Simulation summary

HfP2Sr (R-3m) | GGA-PBEsol | atomic volume: 21.9 Å³ per atom
ZnSiO3 (Ibam), started as Ibam | GGA-PBE | atomic volume: 14.4 Å³ per atom; vs lab value: ZnSiO3 (C2/c): volume = 11.05 Å³/atom (diffraction)
Hf5SiN8 (F-43m) | SevenNet-0+D3(BJ) (machine-learned potential) | atomic volume: 12.2 Å³ per atom
B20 CoGe (P213), pressurized to 4 GPa | PET-MAD-S 1.6 (machine-learned potential) | atomic volume: 11.6 Å³ per atom
GeO6SiSn (P2) | rigid-ion Morse (force field) | atomic volume: 18.0 Å³ per atom
PbTe (P63/mmc) | WC | atomic volume: 41.5 Å³ per atom; vs lab value: PbTe (Fm-3m): volume = 33.36 Å³/atom (120 K, diffraction)
Ca3P4SrZn2 (Amm2) | PBE+D3(BJ) | atomic volume: 26.0 Å³ per atom
CaCdCo4O8 (F-43m), biaxially strained by -1% in the (001) plane | GGA-PBE | atomic volume: 10.8 Å³ per atom
hexagonal Cl3CsMg, biaxially strained by -4.5% in the (0001) plane | DFT-LDA | atomic volume: 23.1 Å³ per atom
pyrite-type Se2Zn, -1% [110] uniaxial strain | GGA-PBEsol | atomic volume: 20.2 Å³ per atom
S8Sn3Zr (R-3m) | GGA-PBE | atomic volume: 24.5 Å³ per atom
rhombohedral Bi2Se3 (R-3m) | PBE+D3 | atomic volume: 28.9 Å³ per atom; vs lab value: volume = 28.38 Å³/atom (diffraction)
ordered In0.5Ga0.5N (Pmc21) | GGA-PBEsol | atomic volume: 13.3 Å³ per atom
hexagonal WSi2 (P6222) | GGA-PBEsol | atomic volume: 13.3 Å³ per atom; vs lab value: WSi2 (I4/mmm): volume = 13.48 Å³/atom (diffraction)
loellingite As2Fe | vdW-DF | atomic volume: 16.6 Å³ per atom; vs lab value: volume = 15.24 Å³/atom (diffraction)
MoCSi (I4mm), +1.6% biaxial strain in the (001) plane | r2SCAN meta-GGA | atomic volume: 12.9 Å³ per atom
Mg2O3Sn (P-3m1) | MACE-MPA-0 (machine-learned potential) | atomic volume: 11.7 Å³ per atom
GeSi5 (Imm2), +2% [001] uniaxial strain | Tersoff (force field) | atomic volume: 20.6 Å³ per atom
CdO6Sn4Zn (Cm), biaxially strained by -0.75% in the (010) plane | GGA-PBE | atomic volume: 17.7 Å³ per atom
baddeleyite O2Ti | DFT-LDA | atomic volume: 9.3 Å³ per atom; vs lab value: volume = 8.68 Å³/atom (diffraction)
ordered PdSi0.25Ge0.75 (Pm) | MACE-MPA-0 (machine-learned potential) | atomic volume: 16.0 Å³ per atom
Pd2V2GeSi3 (Pm) | GGA-PBE | atomic volume: 15.0 Å³ per atom
ordered MnS0.5Te0.5 (P3m1) | r2SCAN meta-GGA (remark: not the ground state) | atomic volume: 27.1 Å³ per atom
Se5TaTe3W3 (Pm) | DFT-LDA | atomic volume: 21.7 Å³ per atom
Ag2CdSe4Si (Fmm2) | GGA-PBE | atomic volume: 27.2 Å³ per atom
MgCdZnO3 (P-3m1), P-3m1 order with 33% unlike pairs | SevenNet-l3i5 (machine-learned potential) | atomic volume: 11.1 Å³ per atom
BiTe3 (R3m) | GGA-PBEsol | atomic volume: 31.5 Å³ per atom
MoRu2Al (Fm-3m) | optB88-vdW | atomic volume: 14.3 Å³ per atom
rhombohedral FLaO (R-3m) | GGA-PBEsol | atomic volume: 15.5 Å³ per atom; vs lab value: volume = 15.96 Å³/atom (diffraction)
Cr3O7PbTb (Cmm2) | PBE+U | atomic volume: 14.3 Å³ per atom
Pb3S4Sn (Cmmm) | GGA-PBEsol | atomic volume: 25.2 Å³ per atom
AlO3Sc perovskite (Pnma) | GGA-PBEsol | atomic volume: 9.3 Å³ per atom; vs lab value: volume = 9.30 Å³/atom (283 K, diffraction)